Simulation summary

HSE predicts that GaLaSe2 (space group R-3m) has an atomic volume of 29.7 Å³/atom.

DFT-LDA gives Pb3HgSe2Te2 (space group R3m) an atomic volume of 28.5 Å³/atom.

r²SCAN gives InAuNiPd (space group P-1) an atomic volume of 15.5 Å³/atom.

PET-OMAD-S (machine-learned potential) gives Ag4Nb (space group I4/m) (biaxially strained by -1% in the (001) plane) an atomic volume of 16.6 Å³/atom.

HISS gives Al3AgY4 (space group I4/mmm) an atomic volume of 23.7 Å³/atom.

PET-OMAD-S (machine-learned potential) gives beryllium telluride (space group P4_2/mnm) an atomic volume of 23.2 Å³/atom.

PET-OMat-S (machine-learned potential) predicts that In3Rh2 (space group P-3m1) (at 8 gigapascals) has an atomic volume of 18.5 Å³/atom.

r²SCAN+D3(BJ) gives indium monosulfide (space group Fmm2) an atomic volume of 26.8 Å³/atom. When InS (Pnnm) is measured, the volume is 23.29 Å³/atom (diffraction).

r²SCAN+D3(BJ) gives HfZn3Mg3O8 (space group C2/m) an atomic volume of 10.4 Å³/atom.

GGA-PBEsol gives AuPdZr4 (space group I422) an atomic volume of 20.0 Å³/atom.

GGA-PBEsol predicts that SnCuNb4 (space group I422) has an atomic volume of 17.5 Å³/atom.

DFT-LDA predicts that Rh2Ta (space group Cmcm) (biaxially strained by -3.6% in the (010) plane) has an atomic volume of 14.1 Å³/atom.

r²SCAN+SOC predicts that TiWSiGe3 (space group C2) has an atomic volume of 15.1 Å³/atom.

HSE gives AlPtCuTi (space group F-43m) an atomic volume of 14.3 Å³/atom.

r²SCAN predicts that AuSr2P (space group R3m) has an atomic volume of 31.9 Å³/atom.

MACE-MPA-0 (machine-learned potential) predicts that LaAl (space group P63/mmc) has an atomic volume of 26.0 Å³/atom.

GGA-PBEsol gives Li2SnF6 (space group P-31m) an atomic volume of 10.8 Å³/atom.

GGA-PBEsol predicts that PdY2Ge (space group Amm2) has an atomic volume of 22.1 Å³/atom.

r²SCAN gives AgCu2AsS4 (space group Pmn21) an atomic volume of 19.5 Å³/atom.

EAM (force field) gives B2 iron monoaluminide an atomic volume of 13.5 Å³/atom. In experiments on FeAl (Pm-3m), the volume is 12.32 Å³/atom (diffraction).

HISS predicts that PdRh (space group I4_1/amd) has an atomic volume of 14.0 Å³/atom.

DFT-LDA gives BaPtZnGe2 (space group I-4m2) an atomic volume of 20.2 Å³/atom.

DFT-LDA predicts that Na2RbH3 (space group Immm) (+1.5% [001] uniaxial strain) has an atomic volume of 16.8 Å³/atom.

r²SCAN gives SnTiSc2O7 (space group Cm) an atomic volume of 13.8 Å³/atom.